Calculated properties

| crystal | symmetry | system | expt. | functional | remark | result |
|---|---|---|---|---|---|---|
| antiperovskite Lu$_{3}$InN | No. 221 | - | a = 4.672 Å (diffraction) | DFT (PBEsol) | - | ρ$_{calc}$ 11.03 g/cc; mean nearest-neighbor separation 2.500 Å; a-axis length 4.617 Å; mean Lu-site bond distance (CN = 2) 2.308 Å |
| Zr$_{4}$S$_{3}$Se$_{3}$Te$_{2}$ | No. 6 | - | - | PBE+D3(BJ) | - | ρ$_{calc}$ 5.287 g/cc; mean nearest-neighbor separation 2.629 Å; a-axis length 6.203 Å; cell parameter along the b axis 3.716 Å; c-axis length 12.99 Å; cell angle beta (conventional cell) 90.04 degrees |
| CuCd | No. 227 | - | - | DFT (PBEsol) | - | ρ$_{calc}$ 9.340 g/cc; mean nearest-neighbor separation 2.729 Å; a-axis length 6.302 Å; mean Cu-site bond distance (CN = 8) 2.729 Å |
| MnPt$_{2}$Ni$_{9}$ | No. 65 | - | - | DFT (PBE) | - | ρ$_{calc}$ 11.27 g/cc; mean nearest-neighbor separation 2.531 Å; a-axis length 5.131 Å; cell parameter along the b axis 15.40 Å; c-axis length 3.631 Å; mean Mn-site bond distance (CN = 12) 2.539 Å |
| In$_{4}$Sb$_{3}$N | No. 215 | - | - | DFT (PBE) | - | ρ$_{calc}$ 5.754 g/cc; mean nearest-neighbor separation 2.503 Å; a-axis length 6.232 Å; mean N-site bond distance (CN = 4) 2.289 Å |
| Li$_{3}$Zn | No. 225 | - | - | DFT (PBEsol) | - | ρ$_{calc}$ 2.222 g/cc; mean nearest-neighbor separation 2.755 Å; a-axis length 6.363 Å; mean Zn-site bond distance (CN = 8) 2.755 Å |
| C14 Laves phase TiFe2 | P63/mmc | - | a = 4.793, c = 7.81 Å (powder, energy-dispersive XRD at zero pressure) | DFT (PBE) | - | ρ$_{calc}$ 6.877 g/cc; mean nearest-neighbor separation 2.505 Å; a-axis length 4.783 Å; c-axis length 7.777 Å; mean Fe-site bond distance (CN = 6) 2.394 Å |
| Y$_{4}$P$_{2}$Se$_{3}$ | No. 187 | - | - | DFT (r2SCAN) | - | ρ$_{calc}$ 4.461 g/cc; mean nearest-neighbor separation 2.811 Å; a-axis length 8.496 Å; c-axis length 3.897 Å; mean Se-site bond distance (CN = 4) 2.738 Å |
| MoCrSi$_{2}$S$_{2}$ | No. 10 | - | - | DFT (PBEsol) | not the ground state | ρ$_{calc}$ 4.576 g/cc; mean nearest-neighbor separation 2.303 Å; a-axis length 5.912 Å; cell parameter along the b axis 2.777 Å; c-axis length 5.964 Å; cell angle beta (conventional cell) 96.16 degrees |
| Fe$_{13}$Mn$_{3}$ | No. 123 | - | - | DFT (PBE) | - | ρ$_{calc}$ 8.218 g/cc; mean nearest-neighbor separation 2.440 Å; a-axis length 5.666 Å; c-axis length 5.608 Å; mean Mn-site bond distance (CN = 8) 2.442 Å |
| AlNbO4 | P-4m2 | - | - | DFT (PBEsol) | - | ρ$_{calc}$ 5.243 g/cc; mean nearest-neighbor separation 1.900 Å; a-axis length 3.375 Å; c-axis length 5.113 Å; mean Al-site bond distance (CN = 4) 1.900 Å |
| VSnS$_{2}$Se$_{2}$ | No. 156 | - | - | PBE+D3(BJ) | - | ρ$_{calc}$ 5.144 g/cc; mean nearest-neighbor separation 2.520 Å; a-axis length 3.553 Å; c-axis length 11.56 Å; mean V-site bond distance (CN = 6) 2.477 Å |
| Sn5Te4 | I4/mmm | - | - | DFT (r2SCAN) | - | ρ$_{calc}$ 5.813 g/cc; mean nearest-neighbor separation 3.137 Å; a-axis length 12.58 Å; c-axis length 3.988 Å; average distance from the Sn site to its first coordination shell 3.340 Å |
| LaYTi$_{2}$O$_{6}$ | No. 6 | - | - | DFT (PBE) | - | ρ$_{calc}$ 5.258 g/cc; mean nearest-neighbor separation 2.060 Å; a-axis length 5.988 Å; cell parameter along the b axis 3.536 Å; c-axis length 6.299 Å; cell angle beta (conventional cell) 96.60 degrees |
| B20 NiSi | No. 198 | +0.8% biaxial strain in the (001) plane | unstrained NiSi (Pnma): density 5.93 g/cm³ | DFT (PBE) | - | ρ$_{calc}$ 6.217 g/cc; mean nearest-neighbor separation 2.369 Å; shortest Ni–neighbor distance in the first coordination shell 2.369 Å; maximum distance from Ni to its first-shell neighbors 2.464 Å; out-of-plane strain normal to (001) -1.084 % |
| Zn2Cd2SeTe3 | C2 | - | - | DFT (PBEsol) | - | ρ$_{calc}$ 5.787 g/cc; mean nearest-neighbor separation 2.573 Å; a-axis length 13.67 Å; cell parameter along the b axis 6.194 Å; c-axis length 6.188 Å; cell angle beta (conventional cell) 116.5 degrees |